DFT results

tellurium (Te) [Pm-3m, No. 221] was studied in LDA, where its average volume per atom equals 31.3 Å^3/atom. When Te (P3121) is measured, the volume is 33.94 Å³/atom (diffraction).
Within AM05+U, MgCu2O3 [Pmmn] is found to have an average volume per atom of 9.9 Å^3/atom. In experiments on it, the volume is 9.94 Å³/atom (diffraction).
HfTiGe [I4/mmm] was studied in HSE12s, where its average volume per atom equals 17.7 Å^3/atom.
Within HSE06, Ga5N2As3 [R3m] (at 3 GPa) is found to have an average volume per atom of 17.4 Å^3/atom.
Within GAM, InAl [Cmcm] is found to have an average volume per atom of 20.9 Å^3/atom.
Within vdW-DF2, NaGaSbH [P3m1] is found to have an average volume per atom of 24.3 Å^3/atom.
Within LDA, strontium monotelluride (SrTe) [P6_3/mmc, No. 194] is found to have an average volume per atom of 35.3 Å^3/atom.
Ti2NbNi [Cmmm, No. 65] was studied in MACE-MPA-0 (machine-learned potential), where its average volume per atom equals 15.6 Å^3/atom.
Within LDA, HfZrSi [P4/nmm, No. 129] is found to have an average volume per atom of 18.2 Å^3/atom.
Within HISS, Lu2Ni2Al [Immm, No. 71] is found to have an average volume per atom of 17.7 Å^3/atom.
Within r²SCAN+D3(BJ), copper(II) metasilicate (CuSiO3) [Pmma, No. 51] ((001)-plane biaxial strain: +1%) (remark: not the ground state) is found to have an average volume per atom of 11.3 Å^3/atom. When unstrained CuSiO3 (R-3) is measured, the volume is 15.50 Å³/atom (diffraction).
Within r2SCAN, MgCd2Hg2Te5 [R3m, No. 160] is found to have an average volume per atom of 35.1 Å^3/atom.
Be2Mg2Se3Te [R3m] (-1% uniaxial strain along [1-100]) was studied in PBEsol, where its average volume per atom equals 22.6 Å^3/atom.
Within LDA, Ba2Au [Amm2, No. 38] is found to have an average volume per atom of 39.3 Å^3/atom.
Within AM05, HfCr2SiC4 [P3m1, No. 156] is found to have an average volume per atom of 11.3 Å^3/atom.
CdZn3SeTeS2 [Amm2, No. 38] was studied in PET-MAD-S 1.6 (machine-learned potential), where its average volume per atom equals 23.9 Å^3/atom.
Ta5W [P-3m1, No. 164] was studied in EAM (force field), where its average volume per atom equals 17.6 Å^3/atom.
Zn4VPN6 [Cm] was studied in HSE06, where its average volume per atom equals 11.0 Å^3/atom.
CsHg2 [Imma] was studied in PET-OMat-S (machine-learned potential) (remark: doubtful: it relaxed to a cell whose proportions differ from the given one's by over 8%), where its average volume per atom equals 41.9 Å^3/atom.
titanium orthosilicate (TiSiO4) [I-4, No. 82] was studied in rMS-RPBEl, where its average volume per atom equals 20.9 Å^3/atom.
Within r2SCAN, Cs3SO4H [P-43m, No. 215] is found to have an average volume per atom of 23.8 Å^3/atom.
Within LDA, Mg2CdSc6In3 [C2/m, No. 12] is found to have an average volume per atom of 20.9 Å^3/atom.
Within HSE06, Zr3Ru [Immm, No. 71] is found to have an average volume per atom of 20.1 Å^3/atom.
Ba2LuPO6 [Fm-3m, No. 225] was studied in LDA, where its average volume per atom equals 12.2 Å^3/atom.